Compound  Symmetry  System  lab value  Theory  Remark  Result
CoNiP  P4/nmm, #129  +3% biaxial strain in the (100) plane, other dimensions held  -  DFT (LDA)  doubtful: the average over energy may be far from the value at the Fermi level itself, and can even change the other way  mean density of states in a window of roughly ±0.2 eV centred on EF 0.255 states/eV per atom
CuH  P63mc, #186  -1.2% biaxial strain in the (0001) plane  unstrained CuH (P63mc): volume = 8.36 Å³/atom (diffraction)  DFT (LDA)  -  average volume per atom 7 Å3/atom
SrVSbO6  P-1, #2  P-1 order with 33% unlike pairs  -  DFT-PBEsol  -  average volume per atom 14 Å3/atom
Mn2AgAl3  P4/mmm, #123  -4.5% uniaxial strain along [001]  -  DFT-PBEsol  -  average volume per atom 14 Å3/atom
Ge7SiC8  R3m, #160  -  -  MS0  -  mean density of states in a window of roughly ±0.4 eV centred on EF 0.147 states/eV per atom
BaCaIrZn6  P3m1, #156  -  -  PET-OMat-S (machine-learned potential)  doubtful: it relaxed to a cell whose proportions differ from the given one's by over 8%  formation energy per atom -0.2 eV atom⁻¹
Lu2O3  Cmcm, #63  -3% biaxial strain in the (010) plane, other dimensions held  unstrained Lu2O3 (cubic, Ia-3): band gap = 5.8 eV  WC  -  theoretical lowest direct bandgap 2.250 eV
Ba2Pt2Pd2P3  I-4m2  -  -  hybrid DFT (HSE06)  -  average volume per atom 20 Å3/atom